L10 FeNi [P4/mmm] by vdW-DF-cx => volume per atom 10.8 Å3/atom [lab value: volume = 11.49 Å³/atom (diffraction)]
2H-PbI₂ by PET-MAD-S 1.6+D3(BJ) (machine-learned potential) => volume per atom 42.7 Å3/atom [lab value: volume = 41.79 Å³/atom (diffraction)]
zincblende InN by DFT-PBE => volume per atom 16.1 Å3/atom [lab value: InN (P63mc): volume = 15.39 Å³/atom (diffraction)]
Ir2Se3 [Pbcn] by DFT-PBEsol => volume per atom 18.0 Å3/atom
WMo3C4 [Imm2] by MACE-MPA-0 (machine-learned potential) => volume per atom 10.3 Å3/atom
merenskyite (PdTe₂) by DFT-PBEsol => volume per atom 23.9 Å3/atom [lab value: volume = 23.90 Å³/atom (113 K, diffraction)]
MgCdTi₂O₆ [No. 146] by DFT-PBE => volume per atom 11.2 Å3/atom
zincblende ZnSe by DFT-PBEsol => volume per atom 22.4 Å3/atom [lab value: volume = 22.55 Å³/atom (diffraction)]
Ga₃Al₂P₂As₃ [No. 160] by PET-OMat-S (machine-learned potential) => volume per atom 22.5 Å3/atom
Bi₂FeRuO₆ [No. 146] by DFT-PBE => volume per atom 12.8 Å3/atom
RbGaSeTe [No. 69] by DFT-PBEsol => volume per atom 30.4 Å3/atom
InGa₂Sb₃ [No. 119] by DFT-PBEsol => volume per atom 30.6 Å3/atom
ZrN [No. 71] by DFT-PBE => volume per atom 12.1 Å3/atom [lab value: ZrN (Fm-3m): volume = 11.99 Å³/atom (diffraction)]
Li₂Ge₂TaNbO₁₀ [No. 11] by DFT-PBE => volume per atom 12.6 Å3/atom
TaRu [No. 166] by DFT-PBEsol => volume per atom 15.7 Å3/atom [lab value: TaRu (P4/mmm): volume = 15.96 Å³/atom (diffraction)]
NiIr₃ [No. 221] by MACE-MPA-0 (machine-learned potential) => volume per atom 13.8 Å3/atom
NaLiAsPN₄ [No. 82] by DFT-PBEsol => volume per atom 10.9 Å3/atom
Li₃PS₄ [No. 121] by DFT (LDA) => volume per atom 18.3 Å3/atom
delta′-NbN [P63/mmc] by DFT-PBE => volume per atom 10.6 Å3/atom [lab value: volume = 10.55 Å³/atom (diffraction)]
AlCu2InO4 [P-3m1] by DFT-PBE => volume per atom 12.2 Å3/atom
Ga₃AsSb₂ [No. 156] by DFT-PBEsol => volume per atom 26.6 Å3/atom
LiAl₅O₈ [No. 53] by MACE-MPA-0 (machine-learned potential) => volume per atom 9.1 Å3/atom
Ta₄SiC₃ [No. 221] by DFT-PBE => volume per atom 12.7 Å3/atom
Pt₃CoSi₄ [No. 11] by DFT (r2SCAN) => volume per atom 14.1 Å3/atom
B1 LaTe by PET-OMat-S (machine-learned potential) => volume per atom 34.1 Å3/atom [lab value: volume = 33.11 Å³/atom (diffraction)]
MoO₃ [No. 129] by CHGNet 0.3.0 (machine-learned potential) => volume per atom 15.0 Å3/atom [lab value: MoO3 (Pnma): volume = 12.69 Å³/atom (diffraction)]
ordered MoS₁.₅Te₀.₅ [No. 8] by PET-OMat-S+D3(BJ) (machine-learned potential) => volume per atom 19.2 Å3/atom
NbRuCoAl [P4mm] by DFT-PBEsol => volume per atom 13.6 Å3/atom
LiPd₅PtCd [No. 123] by PET-OMat-S (machine-learned potential) => volume per atom 15.5 Å3/atom
SnSiO4 [Pc] by rigid-ion Morse (force field) (remark: doubtful: it relaxed to a cell whose proportions differ from the given one's by over 8%) => volume per atom 16.6 Å3/atom
Fe₃NiSi₂ [No. 38] by PET-OMat-S (machine-learned potential) => volume per atom 11.0 Å3/atom
AlB₅N₆ [No. 157] by DFT-PBEsol => volume per atom 6.6 Å3/atom